| compound | space group | case | functional | remark | result | expt. |
|---|---|---|---|---|---|---|
| Fe$_{3}$CoPdMn | No. 156 | - | LDA | - | calculated bandgap 0.00 eV | - |
| CrPtF$_{6}$ | No. 2 | spins ferromagnetic | HSE06 | - | calculated bandgap 2.98 eV | - |
| Sb$_{6}$TeO$_{12}$ | No. 148 | - | PBEsol | - | elastic modulus C$_{33}$ 135.3 GPa; elastic modulus C$_{44}$ 16.02 GPa; polycrystalline Poisson's ratio ν (Hill average) 0.296; isotropic aggregate V$_{P}$ 2.983 km/s; polycrystalline shear wave velocity 1.604 km/s; θ$_{D}$^el 213.0 K | - |
| FeIr$_{8}$ | No. 139 | - | vdW-DF-cx | - | electronic DOS in a window of about ±0.2 eV centered on the Fermi energy 0.972 states/eV per atom; electron spin polarization in an energy window around E$_{F}$ 8.21 %; maximum local spin moment 2.148 μ_B | - |
| GdCuF6 | R-3m | on the lattice of LaCuF6 | PBEsol | doubtful | average electron effective mass 1.02 m_0 | - |
| IrAl2 | Fm-3m | - | MACE-MPA-0 (machine-learned potential) | - | formation energy per atom -0.71 eV/atom | - |
| Ti$_{2}$CuAl$_{3}$ | No. 194 | +3.6% shear strain between [11-20] and [0001] | r2SCAN | doubtful | strain energy per atom 5.406 meV atom⁻¹; shear stress 3.175 GPa | - |
| Be2C3 | Pnnm | - | PBEsol | - | formation energy per atom 0.35 eV/atom | - |
| arsenic(III) selenide | No. 12 | +2% uniaxial strain along [010], other dimensions held | rev-vdW-DF2 | - | strain energy per atom 2.858 meV atom⁻¹; uniaxial stress (+ tensile, − compressive) 1.981 GPa | - |
| gamma-manganese monosulfide | - | - | BLYP | not the ground state | V/N 23.7 Å3/atom | MnS (F-43m): volume = 21.95 Å³/atom (diffraction) |
| YCoGa5 | P4/mmm | - | PBEsol+DMFT | - | maximum dynamically screened moment of a d shell in the paramagnetic state 0.070 μ_B; largest equal-time local magnetic moment of any d shell 1.368 μ_B; QP mass enhancement 1.107 | - |
| AuTaF$_{6}$ | No. 132 | on the lattice of AgTaF6 | SG4 | - | calculated smallest valence-to-conduction band gap at the same k-point 1.687 eV | - |
| CsLaSn$_{2}$O$_{6}$ | No. 123 | -1.5% uniaxial strain along [001], other dimensions held | r²SCAN+rVV10 | - | harmonic mean of the directional hole effective masses 1.949 m_0 | - |
| Sr3Ge2O7 | I4/mmm | +3% uniaxial strain along [110] | TASK | - | average electron effective mass 0.42 m_0 | - |
| Pt3ZrTeSe7 | P3m1 | at 0.5 GPa | HSE06+D3(BJ) | - | electronic DOS in a window of about ±0.4 eV centered on the Fermi energy 0.147 states/eV per atom | - |
| IrGe | No. 194 | - | PET-OMAD-S (machine-learned potential) | - | incompressibility 199 GPa | - |
| YCr2AlO6 | R3 | R3 order with 62% unlike pairs | r²SCAN+rVV10 | not the ground state | V/N 10.2 Å3/atom | - |
| nickel(III) chloride | No. 167 | - | r2SCAN | - | electronic DOS in a window of about ±0.2 eV centered on the Fermi energy 0.469 states/eV per atom; electron spin polarization in an energy window around E$_{F}$ 60.87 %; maximum local spin moment 0.963 μ_B | - |
| PdAu$_{2}$In$_{6}$ | No. 12 | C2/m order | EV93 | - | electronic DOS in a window of about ±0.4 eV centered on the Fermi energy 0.348 states/eV per atom | - |
| BaV4O6 | P4/mmm | - | SevenNet-l3i5 (machine-learned potential) | - | isotropic shear modulus μ (Hill approximation) 81.13 GPa; Young's modulus (Voigt–Reuss–Hill average) 193.2 GPa; elastic modulus C$_{11}$ 268.0 GPa; elastic modulus C$_{12}$ 41.79 GPa; elastic modulus C$_{13}$ 23.22 GPa; elastic modulus C$_{33}$ 230.2 GPa | - |
| LiScRhSb | No. 216 | - | BLYP | - | lowest ω$_{opt}$(Γ) (< 0 if imaginary) 133.9 cm-1 | - |
| MgHgGe$_{2}$P$_{4}$ | No. 82 | +2.4% uniaxial strain along [001], other dimensions held | WC | - | average electron effective mass 0.09 m_0 | - |
| RuCoNiCu$_{2}$Al$_{5}$ | No. 38 | -2.4% uniaxial strain along [001] | PBEsol | - | maximum first-shell Co–neighbour separation r$_{max}$ 3.019 angstrom; mean strain normal to the load axis 0.700 % | - |
| CrRh | No. 166 | - | SCAN | not the ground state; doubtful: it includes the strain energy of another functional's geometry | energy relative to the Pmma phase 150.8 meV atom⁻¹ | - |
| AgMgPS$_{2}$O$_{2}$ | No. 5 | - | SG4 | doubtful | harmonic mean of the directional hole effective masses 1.764 m_0 | - |
| CaLaCo$_{4}$As$_{4}$ | No. 123 | - | PBEsol | - | elastic modulus C$_{13}$ 91.77 GPa; elastic modulus C$_{33}$ 105.9 GPa; elastic modulus C$_{44}$ 69.85 GPa; maximum local spin moment 0.665 μ_B; polycrystalline Poisson's ratio ν (Hill average) 0.295; isotropic aggregate V$_{P}$ 4.861 km/s | - |
| HfPtNi$_{4}$ | No. 216 | +1.12% shear strain between [001] and [110] | r2SCAN | - | electronic DOS in a window of about ±0.2 eV centered on the Fermi energy 0.905 states/eV per atom; strain energy per atom 0.534 meV atom⁻¹; shear stress 1.244 GPa | - |
| Mo$_{4}$W$_{5}$ | No. 12 | -3% biaxial strain in the (001) plane, other dimensions held | TM | - | electronic DOS in a window of about ±0.2 eV centered on the Fermi energy 0.496 states/eV per atom | - |
| V$_{3}$Fe$_{4}$ | No. 139 | +2% biaxial strain in the (001) plane | r2SCAN | doubtful | calculated bandgap 0.00 eV | - |
| Hf$_{2}$TiSiO$_{8}$ | No. 35 | - | SevenNet-0 (machine-learned potential) | - | V/N 11.0 Å3/atom | - |
| Li$_{2}$MnGeSe$_{4}$ | No. 121 | spins parallel | r²SCAN50 | - | maximum local spin moment 4.476 μ_B | - |
| LiAgC$_{2}$N$_{2}$ | No. 166 | - | LDA | - | V/N 12.8 Å3/atom | - |